First-principles data

Formula & Space group & Case & Method & Remark & Result & experimental value \\
\hline
orthorhombic perovskite YGaO$_{3}$ & - & - & PBEsol & - & average electron effective mass 0.46 m_0 & - \\
IBr$_{3}$ & P$\bar{1}$ & pressurized to 1 GPa & HSE06+D3 & without LO-TO splitting & maximum zone-center phonon frequency (no LO-TO splitting) 241 1/cm & - \\
Mg3Y6Al2In & Immm & +4.5% shear strain between [010] and [001] & HSE06 & - & electronic density of states near the Fermi level (within about 0.4 eV) 0.471 states/eV per atom; strain energy E$_{s}$ 10.32 meV per atom; shearing stress (τ) 2.886 GPa & - \\
YVSe$_{4}$ & I4$_{1}$/a & - & AM05 & - & mean atomic volume 24.5 Å3/atom & - \\
Ti4WCo5 & P4/mmm & - & HSE06 & doubtful: it includes the strain energy of another functional's geometry & formation enthalpy -0.31 eV/atom & - \\
Au$_{5}$Al$_{3}$ & Cmmm & - & WC & - & electronic density of states near the Fermi level (within about 0.2 eV) 0.236 states/eV per atom & - \\
Mg$_{2}$SnSe$_{4}$ & I$\bar{4}$2m & - & PET-OMat-S (machine-learned potential) & - & formation enthalpy -0.83 eV/atom & - \\
rhombohedral BaTiO$_{3}$ & R3m & (11$\bar{2}$0) plane strained biaxially by +0.8% & r2SCAN & - & mean atomic volume 13.2 Å3/atom & unstrained BaTiO3 (R3m): volume 12.83 Å³/atom (diffraction) \\